## Fe5Ir (P4/mmm)
r2SCAN results
iron 3d density of states at the Fermi energy per eV per iron atom: 0.42
iridium 5d density of states at the Fermi energy per eV per iridium atom: 0.30

## Cs3PbCd2F9 (No. 164)
r2SCAN results
valence-band separation Ev1 − Ev2: 1.67 eV

## Sr3InTi2O9 (No. 164)
r2SCAN results
σ_abs/V for a small spherical nanoparticle in water at λ = 400–700 nm: 0.35 μm²/μm³
σ_abs/V for a small spherical nanoparticle in water at λ = 700–1350 nm: 3.1 μm²/μm³

## Eu3Ga5 (No. 63)
r2SCAN results
heat of formation: -0.62 eV/atom

## V3InC (Cmcm)
r2SCAN results
n(V 3d) per atom summed over filled states: 3.9
occupied V 3d band center relative to the Fermi level: -2.09 eV
n(In 5s) per atom summed over filled states: 1.2
occupied In 5s band center relative to the Fermi level: -6.43 eV
n(In 5p) per atom summed over filled states: 2.6
occupied In 5p band center relative to the Fermi level: -2.88 eV

## La4CuAu2Sb8 (No. 121)
r²SCAN+rVV10 results
interband ε2 at 3 eV: 15
interband ε2 at 5 eV: 7.7

## CdClF (No. 166)
r²SCAN+rVV10 results
n(Cd 4d) per atom summed over filled states: 10
band center ε_4d − E_VBM of occupied Cd states: -5.93 eV
n(Cl 3p) per atom summed over filled states: 5.6
band center ε_3p − E_VBM of occupied Cl states: -1.07 eV
n(F 2p) per atom summed over filled states: 5.8
band center ε_2p − E_VBM of occupied F states: -2.79 eV

## Co4B2S6O25 (No. 2)
r²SCAN+U results
n(Co 3d) per atom summed over filled states: 7.2
band center ε_3d − E_VBM of occupied Co states: -2.33 eV
n(B 2p) per atom summed over filled states: 1.2
band center ε_2p − E_VBM of occupied B states: -7.67 eV
n(S 3p) per atom summed over filled states: 1.2
band center ε_3p − E_VBM of occupied S states: -6.99 eV

## ordered NiRhGe0.5Si0.5 (No. 99)
r2SCAN results
remark: metallic, and in good metals electrons carry most of the heat
Pugh's ratio B/G: 3.18
longitudinal wave velocity: 5.80 km s⁻¹
speed of sound (transverse waves): 2.73 km s⁻¹
mean sound velocity vm: 3.07 km s⁻¹
Debye temperature (ΘD): 394 K
minimum lattice thermal conductivity: 1.2 W/mK

## BiSnF5 (No. 8)
r2SCAN results
n(Bi 6s) per atom summed over filled states: 1.9
band center ε_6s − E_VBM of occupied Bi states: -8.59 eV
n(Bi 6p) per atom summed over filled states: 1.0
band center ε_6p − E_VBM of occupied Bi states: -5.08 eV
n(Sn 5s) per atom summed over filled states: 1.8
band center ε_5s − E_VBM of occupied Sn states: -3.04 eV

## ordered NiGa0.75Al0.25 (No. 123)
r2SCAN results
B0: 178 GPa

## Sc4Ir7P6 (Im-3m)
r2SCAN results
remark: metallic, and in good metals electrons carry most of the heat
Pugh's ratio B/G: 2.87
longitudinal wave velocity: 5.17 km s⁻¹
speed of sound (transverse waves): 2.52 km s⁻¹
mean sound velocity vm: 2.83 km s⁻¹
Debye temperature (ΘD): 343 K
minimum lattice thermal conductivity: 0.94 W/mK

## Cm(H2PO2)3·H2O (No. 2)
r²SCAN+rVV10 results
heat of formation: -1.49 eV/atom

## ScCo2B2 (I4/mmm)
r2SCAN results
mean interband ε″ (800–2500 nm): 23

## AuSiF6 (No. 2)
HSE06 results
magnitude of the largest Au magnetic moment within atomic spheres: 0.65 Bohr magnetons

## ScTaPd14 (P4/mmm)
r2SCAN results
unscreened plasma energy of the conduction electrons: 4.00 eV
minimum principal-axis bare plasma energy ħω_p,min: 3.65 eV
energy of the lowest plasmon mode: 8.51 eV
plasmonic FOM (−Re ε/Im ε) at 633 nm: 0.10
solar-weighted absorptance of an optically thick sample: 37 %
visible light transmission (VLT) through a 10 nm film: 16 %

## Zr2ZnSb3 (No. 115)
r2SCAN results
unscreened plasma energy of the conduction electrons: 3.69 eV
minimum principal-axis bare plasma energy ħω_p,min: 2.37 eV
energy of the lowest plasmon mode: 16.68 eV
solar-weighted absorptance of an optically thick sample: 50 %
visible light transmission (VLT) through a 10 nm film: 31 %
width of the hyperbolic region: 0.00 eV

## Pt2In2Ga (Immm)
r2SCAN results
remark: metallic, and in good metals electrons carry most of the heat
Pugh's ratio B/G: 3.05
longitudinal wave velocity: 3.91 km s⁻¹
speed of sound (transverse waves): 1.87 km s⁻¹
mean sound velocity vm: 2.10 km s⁻¹
Debye temperature (ΘD): 236 K
minimum lattice thermal conductivity: 0.60 W/mK

## Sn4OF6 (P212121)
r2SCAN results
heat of formation: -2.23 eV/atom

## BaGa2SiSe6 (No. 1)
HSE06 results
calculated Eg: 3.04 eV
lab value: BaGa2SiSe6 (alloy, R3): band gap = 2.88 eV

## Sc3Pt2Ga (No. 123)
r2SCAN results
n(Ga 4p) per atom summed over filled states: 2.5
occupied Ga 4p band center relative to the Fermi level: -2.78 eV

## ZrCu5Zn7 (No. 44)
r2SCAN results
shortest Cu–Cu distance: 2.42 Å
minimum Cu–Zn interatomic distance: 2.46 Å
minimum Zr–Zn interatomic distance: 2.90 Å

## MnB4 (No. 71)
r2SCAN results
largest magnetic moment from the spin density integrated over an atomic sphere: 0.75 Bohr magnetons

## CrFeGe (No. 164)
r2SCAN results
heat of formation: 0.02 eV/atom